Simulation summary

| crystal | space group | case | functional | result | observed |
|---|---|---|---|---|---|
| Cu₄CdAl | C2/m | on the lattice of Cu4ZnAl | MVS | calculated band gap 0.00 eV | - |
| NiCoPd₃Al | P6̄m2 | - | PET-OMat-S (machine-learned potential) | formation energy -0.23 eV/atom | - |
| Cd₂Zn₂Se₃Te | C2 | - | DFT (PBEsol) | electron effective mass 0.07 m_e | - |
| Hg₂Cd₃S₃Te₂ | R3m | - | DFT (PBEsol) | formation energy -0.36 eV/atom | - |
| rock-salt HgSe | Fm3̄m | at 1.5 GPa | mBEEF | volume 23.1 Å³/atom | HgSe (F-43m) at ambient pressure: volume = 28.15 Å³/atom (diffraction) |
| MgTi₂C | R3m | - | HSE06 hybrid DFT | density of states within about 0.2 eV of the Fermi level 0.440 states/eV per atom; mean Fermi velocity 4.160 10⁵ m/s | - |
| Ruddlesden–Popper Sr₃Ru₂O₇ | I4/mmm | - | HSE06 hybrid DFT | magnetic moment 0.35 μB/atom | - |
| Fe₃ZnCd₂ | P4/mmm | - | DFT (PBEsol) | magnetic moment 1.19 μB/atom | - |